Calculated properties

compound  space group  method  remark  result  observed
MnCo  P4/mmm, tetragonal  revTPSS  -  max. atomic moment 2.45 μ_B; magnetization 0.00 T; abs(P(E<sub>F</sub>)) 0.00 %; ferromagnetic stabilization energy relative to the lowest competing magnetic order -291 meV per magnetic atom  -
Zr<sub>2</sub>CoGe<sub>2</sub>  C2/m, monoclinic  r²SCAN  -  max. atomic moment 1.08 μ_B; magnetization 0.00 T; abs(P(E<sub>F</sub>)) 0.00 %; ferromagnetic stabilization energy relative to the lowest competing magnetic order -17 meV per magnetic atom  -
Cu5O2(AsO4)2  P-1  r2SCAN+U  -  max. atomic moment 0.72 μ_B; magnetization 0.00 T; ferromagnetic stabilization energy relative to the lowest competing magnetic order -19 meV per magnetic atom  -
NiSiO<sub>3</sub> (nickel metasilicate)  C2/c, monoclinic  r2SCAN+U  -  max. atomic moment 1.73 μ_B; magnetization 0.00 T; ferromagnetic stabilization energy relative to the lowest competing magnetic order -1 meV per magnetic atom  -
ScVO<sub>3</sub>  Ibca, orthorhombic  r2SCAN+U+rVV10  the magnetic order is undecided  max. atomic moment 1.55 μ_B; magnetization 0.42 T; ferromagnetic stabilization energy relative to the lowest competing magnetic order 0.0 meV per magnetic atom  -
Mg<sub>3</sub>Ni<sub>3</sub>MnO<sub>8</sub>  C2/m, monoclinic  r2SCAN+U  -  max. atomic moment 2.65 μ_B; magnetization 0.08 T; ferromagnetic stabilization energy relative to the lowest competing magnetic order -64 meV per magnetic atom  -
Fe<sub>11</sub>O<sub>12</sub>  P-1, triclinic  HSE  -  max. atomic moment 3.74 μ_B; magnetization 0.30 T; ferromagnetic stabilization energy relative to the lowest competing magnetic order -38 meV per magnetic atom  -
Fe<sub>7</sub>Co<sub>2</sub>  P-3m1, trigonal  r²SCAN  -  max. atomic moment 2.89 μ_B; magnetization 2.49 T; abs(P(E<sub>F</sub>)) 23 %; ferromagnetic stabilization energy relative to the lowest competing magnetic order 150 meV per magnetic atom  -
MgCu2-type BaRh<sub>2</sub>  -  r²SCAN  -  max. atomic moment 0.28 μ_B; magnetization 0.10 T; abs(P(E<sub>F</sub>)) 34 %; ferromagnetic stabilization energy relative to the lowest competing magnetic order 8.9 meV per magnetic atom  -
LaAg<sub>3</sub>Ni<sub>4</sub>O<sub>12</sub>  Im-3, cubic  r²SCAN  -  max. atomic moment 0.97 μ_B; magnetization 0.23 T; abs(P(E<sub>F</sub>)) 100 %; ferromagnetic stabilization energy relative to the lowest competing magnetic order 19 meV per magnetic atom  -
KCuPO<sub>4</sub>·H<sub>2</sub>O  P2<sub>1</sub>/c, monoclinic  r2SCAN+U  the magnetic order is undecided  max. atomic moment 0.72 μ_B; magnetization 0.00 T; ferromagnetic stabilization energy relative to the lowest competing magnetic order 0.0 meV per magnetic atom  -
ZrMnGe  Pnma, orthorhombic  r²SCAN  -  max. atomic moment 3.46 μ_B; magnetization 0.00 T; abs(P(E<sub>F</sub>)) 0.00 %; ferromagnetic stabilization energy relative to the lowest competing magnetic order -47 meV per magnetic atom  -
Cr<sub>23</sub>C<sub>6</sub>  Fm-3m, cubic  r²SCAN  the magnetic order is undecided  max. atomic moment 2.40 μ_B; magnetization 0.06 T; abs(P(E<sub>F</sub>)) 7 %  -
NbMnP  Pnma, orthorhombic  r²SCAN  -  max. atomic moment 2.48 μ_B; magnetization 0.00 T; abs(P(E<sub>F</sub>)) 0.00 %; ferromagnetic stabilization energy relative to the lowest competing magnetic order -95 meV per magnetic atom  ordered moment 1.2 μB (for Mn)
Mn<sub>3</sub>Al<sub>2</sub>Ge  Pmmm, orthorhombic  r²SCAN  -  max. atomic moment 3.32 μ_B; magnetization 0.00 T; abs(P(E<sub>F</sub>)) 0.00 %; ferromagnetic stabilization energy relative to the lowest competing magnetic order -116 meV per magnetic atom  -
V<sub>3</sub>GaN  Cmcm, orthorhombic  r²SCAN  the magnetic order is undecided  max. atomic moment 0.51 μ_B; magnetization 0.00 T; abs(P(E<sub>F</sub>)) 0.00 %; ferromagnetic stabilization energy relative to the lowest competing magnetic order -4 meV per magnetic atom  -
Zr<sub>3</sub>V<sub>4</sub>Fe<sub>2</sub>  P-1, triclinic  r²SCAN  -  max. atomic moment 2.33 μ_B; magnetization 0.02 T; abs(P(E<sub>F</sub>)) 33 %  -
Li<sub>2</sub>VOF<sub>4</sub>  Cmcm, orthorhombic  r2SCAN+U  the magnetic order is undecided  max. atomic moment 0.80 μ_B; magnetization 0.13 T; ferromagnetic stabilization energy relative to the lowest competing magnetic order 0.0 meV per magnetic atom  -
Mn<sub>4</sub>Fe<sub>2</sub>Ga<sub>3</sub>  P-3m1, trigonal  r²SCAN  -  max. atomic moment 3.48 μ_B; magnetization 1.80 T; abs(P(E<sub>F</sub>)) 35 %; ferromagnetic stabilization energy relative to the lowest competing magnetic order 19.7 meV per magnetic atom  -
Gd<sub>3</sub>ReO<sub>7</sub>  Cmcm, orthorhombic  r²SCAN  the magnetic order is undecided  max. atomic moment 6.87 μ_B; magnetization 0.00 T; ferromagnetic stabilization energy relative to the lowest competing magnetic order -17 meV per magnetic atom  -
MnRh3  Pm-3m  revTPSS  -  max. atomic moment 3.13 μ_B; magnetization 0.00 T; abs(P(E<sub>F</sub>)) 0.00 %; ferromagnetic stabilization energy relative to the lowest competing magnetic order -26 meV per magnetic atom  -
FeSO4·4H2O  P21/c  r2SCAN+U+rVV10  the magnetic order is undecided  max. atomic moment 3.51 μ_B; magnetization 0.00 T; ferromagnetic stabilization energy relative to the lowest competing magnetic order 0.0 meV per magnetic atom  -
Fe15GaGe4  R-3m  r²SCAN  -  max. atomic moment 2.72 μ_B; magnetization 1.77 T; abs(P(E<sub>F</sub>)) 54 %; ferromagnetic stabilization energy relative to the lowest competing magnetic order 28 meV per magnetic atom  -
Co8N  Fm-3m  r²SCAN  -  max. atomic moment 2.12 μ_B; magnetization 1.70 T; abs(P(E<sub>F</sub>)) 68 %; ferromagnetic stabilization energy relative to the lowest competing magnetic order 63 meV per magnetic atom  -